Q: What does rev-vdW-DF2 give for a 2D sheet of MoS2Te2W [Cm] (N = 3 layers)?
A: The ionization energy is 5.14 eV.

Task: estimate the PBE+D3(BJ) result for the Hg2SeTe (11-20) surface [P3m1] (8.9-Å-thick slab).
Answer: ionization energy 5.13 eV

Q: What does PBEsol give for the HfO4Sn (010) surface [Cmmm] (10.4-Å-thick slab)?
A: The ionization energy is 6.88 eV.

Q: What does r2SCAN+rVV10 give for a 2D sheet of Sb2SeTe2 [R-3m] (N = 3 layers) (remark: doubtful)?
A: The ionization energy is 4.63 eV.

Task: estimate the PBE result for the copper(I) oxide (111) surface [Pn-3m] (5.0-Å-thick slab).
Answer: ionization energy 5.24 eV
When it is measured, the ionisation energy is 5.54 eV (cuprite, simple cubic, (111) face, 300 K, photoemission with 6 eV laser light).

Q: What does PBE0@PBE give for the Al2AsInP2 (11-20) surface [P3m1] (6.0-Å-thick slab)?
A: The ionization energy is 6.25 eV.

Task: estimate the LDA result for the w-boron nitride (11-20) surface (3.8-Å-thick slab).
Answer: ionization energy 6.51 eV

Task: estimate the PBEsol result for the scandia (0001) surface [R-3c] (9.6-Å-thick slab).
Answer: ionization energy 8.06 eV

Task: estimate the PBE+D3(BJ) result for the Al2AsP (11-20) surface [R3m] (11.9-Å-thick slab).
Answer: ionization energy 5.60 eV

Q: What does rev-vdW-DF2 give for a 2D sheet of GeSeSnTe [Pmc21] (N = 4 layers) (remark: doubtful)?
A: The ionization energy is 4.38 eV.

Q: What does PBEsol give for the lithium indium telluride (11-20) surface [P3m1] (4.5-Å-thick slab)?
A: The ionization energy is 5.82 eV.

Task: estimate the HSE06@PBE result for the orthorhombic lithium indium selenide (010) surface (12.6-Å-thick slab).
Answer: ionization energy 6.63 eV